Cs3Ga3Sb2AsH3 in R3, rhombohedral was studied in WC (remark: doubtful), where its hole mass (harmonic mean over directions) equals 0.117 m_e.
Experimentally, unstrained Al2O3 (C2/m) has a volume of 9.37 Å³/atom (diffraction). Within rigid-ion Morse (force field), θ-Al2O3 in C2/m (-1.5% uniaxial strain along [010]) is found to have a volume of 8.9 Å³ per atom.
Within HISS+SOC, ordered AgGaS0.5Te1.5 in C2, monoclinic (under 4.5 GPa) is found to have a volume of 26.0 Å³ per atom.
CoAsO4 in C2/m, monoclinic (+2.4% biaxial strain parallel to (100), zero out-of-plane strain) was studied in r²SCAN+rVV10, where its energy relative to the unstrained cell equals 19.43 meV/atom and its mean in-plane stress, positive in tension equals 12.08 GPa.
Within PBEsol, YTiZr in P3m1, trigonal (with the lattice vectors of YScZr) (remark: without LO-TO splitting) is found to have a highest zone-center phonon frequency of 183 cm⁻¹.
Within HSE06, BaTiAs2 in P63/mmc, hexagonal (biaxially strained by +3.6% in the (0001) plane) is found to have an energy relative to the unstrained cell of 19.71 meV/atom and a mean in-plane stress, positive in tension of 3.392 GPa.
In experiments on Zn2SnO4 (spinel, Fd-3m), the density is 6.393 g/cm³ (X-ray density). Within r2SCAN, Zn2SnO4 in I-42m, tetragonal is found to have a density of 5.196 g/cm³, a mean distance to the nearest neighbour of 1.968 Å, a lattice constant a of 4.583 Å, a lattice constant c of 9.541 Å and a mean distance from the Sn site to its 4 nearest neighbours of 1.968 Å.
Mg3GaO in Pm-3m was studied in WC (remark: without LO-TO splitting), where its highest zone-center phonon frequency equals 390 cm⁻¹.
Within SevenNet-0 (machine-learned potential), AgGa2AsTe2 in I-4m2 is found to have a lowest optical phonon at the zone centre (negative if imaginary) of 37.83 cm⁻¹.
Within PET-OMAD-S (machine-learned potential), SrCuAs in P63/mmc, hexagonal (remark: without LO-TO splitting) is found to have a highest zone-center phonon frequency of 203 cm⁻¹.
Nb2CSe2 in C2/m, monoclinic was studied in rVV10, where its density of states within about 0.4 eV of the Fermi level equals 0.266 states/eV per atom.
Within r2SCAN, PtCuAg2 in P4mm, tetragonal is found to have a formation energy of -0.04 eV per atom.
ZnHgS2 in Pmn21 (-0.75% biaxial strain in the (001) plane) was studied in Stillinger-Weber (force field), where its volume equals 24.5 Å³ per atom.
LaPdSi in P-6m2, hexagonal was studied in PBEsol, where its resistivity at 300 K equals 57.2 μΩ cm.
ordered Cd0.8Zn0.2Te in R3m, rhombohedral was studied in rVV10, where its mean electron effective mass equals 0.04 electron masses.
Te4AsP3Se2 in Cm was studied in GW (G0W0@r²SCAN), where its calculated band gap equals 0.58 eV.
When Hf3N4 (I-43d) is measured, the band gap is 2.05 eV (soft X-ray absorption and emission spectroscopy). cubic Hf3N4 in I-43d, cubic was studied in LC-ωPBE, where its calculated band gap equals 6.77 eV.
Within vdW-DF-cx, MgPtPd2 in P4/mmm (+1% biaxial strain in the (001) plane) (remark: without LO-TO splitting) is found to have a highest zone-center phonon frequency of 281 cm⁻¹.
Ag2AlBSe4 in I-4, tetragonal was studied in PET-OMAD-S (machine-learned potential), where its bulk modulus equals 69 GPa.
Within r²SCAN+D3(BJ), ZrSSe in P3m1, trigonal (under 4.5 GPa) is found to have a change in volume of -9.249 %.
Within optB86b-vdW, VFeSb in P63/mmc, hexagonal (remark: doubtful) is found to have a spin polarisation near the Fermi level of 10.66 % and a largest spin moment on one atom of 0.263 μB.
half-Heusler HfIrBi was studied in PET-OMAD-S (machine-learned potential), where its longitudinal speed of sound in a polycrystal equals 3.514 km/s, its transverse speed of sound in a polycrystal equals 1.676 km/s and its elastic Debye temperature equals 201.3 K.
CTe2 in Pa-3 was studied in B3LYP, where its calculated band gap equals 2.26 eV.
As measured, GeI2 (P-3m1) has a band gap of 2.59 eV (optical measurement). GeI2 in R-3m was studied in DSH, where its calculated smallest direct gap equals 2.854 eV.